{"formula": "TiSnSe4 (titanium tin selenide)", "sg": "C2/m, No. 12", "case": "biaxial ε∥ = +2.4%, (100) plane", "xc": "r²SCAN+D3(BJ)", "mean atomic volume [Å³/atom]": 25}
{"formula": "Mg-Sc-Sn compound Mg2ScSn", "sg": "P4/mmm, No. 123", "case": "biaxial ε∥ = -1.2%, (001) plane", "xc": "r²SCAN+SOC", "mean atomic volume [Å³/atom]": 21}
{"formula": "TaTi2SiC4", "sg": "P3m1, No. 156", "xc": "HSE06", "mean atomic volume [Å³/atom]": 13}
{"formula": "ScCo2ZnGe2 (scandium cobalt zinc germanide)", "sg": "P-3m1, No. 164", "xc": "PBEsol", "mean atomic volume [Å³/atom]": 14}
{"formula": "Ba-Y-Li-Ag compound Ba2Y2LiAg3", "sg": "I4mm, No. 107", "xc": "SCAN+rVV10", "remark": "doubtful: the cell isn't fully relaxed", "mean atomic volume [Å³/atom]": 28}
{"formula": "Ca2HfZrSb2P2", "sg": "P2/m", "xc": "MS-PBEl", "mean atomic volume [Å³/atom]": 25}
{"formula": "V2CSn MAX phase", "xc": "PBEsol", "mean atomic volume [Å³/atom]": 13}
{"formula": "Sc2CoAg", "sg": "P4/mmm", "case": "at 6 GPa", "xc": "PBEsol", "mean atomic volume [Å³/atom]": 16}
{"formula": "Ca2PdN2", "sg": "I4/mmm", "xc": "r2SCAN", "mean atomic volume [Å³/atom]": 16}
{"formula": "La-Cu-Ga-Al compound La2CuGaAl6", "sg": "P4mm, No. 99", "xc": "LAK", "mean atomic volume [Å³/atom]": 21}
{"formula": "SrCa3N4H2", "sg": "P1, No. 1", "xc": "PBEsol", "mean atomic volume [Å³/atom]": 15}
{"formula": "La-Cu-Ga compound LaCuGa2", "sg": "R-3m, No. 166", "xc": "HSE12s", "mean atomic volume [Å³/atom]": 21}
{"formula": "SrFI", "sg": "P4/nmm", "xc": "SCAN+rVV10", "mean atomic volume [Å³/atom]": 27}
{"formula": "MgGa2Te4 (magnesium gallium telluride)", "sg": "I-4, No. 82", "xc": "r2SCAN", "mean atomic volume [Å³/atom]": 33}
{"formula": "Pb2Hg4Se3S3", "sg": "P1, No. 1", "xc": "PET-OMAD-S (machine-learned potential)", "mean atomic volume [Å³/atom]": 29}
{"formula": "HfO2 (hafnium oxide)", "sg": "C2/m, No. 12", "observed": "HfO2 (P21/c): volume 11.53 Å³/atom (diffraction)", "xc": "TPSSh", "mean atomic volume [Å³/atom]": 14}
{"formula": "K2NaCaF6 (potassium sodium calcium fluoride)", "sg": "Fm-3m, No. 225", "case": "at 6 GPa", "xc": "vdW-DF2", "mean atomic volume [Å³/atom]": 16}
{"formula": "Pt3Hg2", "sg": "P-3m1", "xc": "r2SCAN", "mean atomic volume [Å³/atom]": 17}
{"formula": "Ti2WIn", "sg": "P4/mmm", "xc": "r2SCAN", "mean atomic volume [Å³/atom]": 17}
{"formula": "Al2TeSe4", "sg": "I4/m, No. 87", "case": "uniaxial [110] strain of -3%", "xc": "SOGGA", "mean atomic volume [Å³/atom]": 24}
{"formula": "Cu3Sb (copper antimonide)", "sg": "I4/mmm, No. 139", "xc": "r2SCAN", "mean atomic volume [Å³/atom]": 14}
{"formula": "Co2Ge (cobalt germanide)", "sg": "Fm-3m, No. 225", "xc": "PBEsol", "mean atomic volume [Å³/atom]": 13}
{"formula": "SOF2", "sg": "P1", "xc": "HSE06+D3(BJ)", "mean atomic volume [Å³/atom]": 18}
{"formula": "Ge3Pb3C2", "sg": "Cm, No. 8", "xc": "PBEsol", "mean atomic volume [Å³/atom]": 21}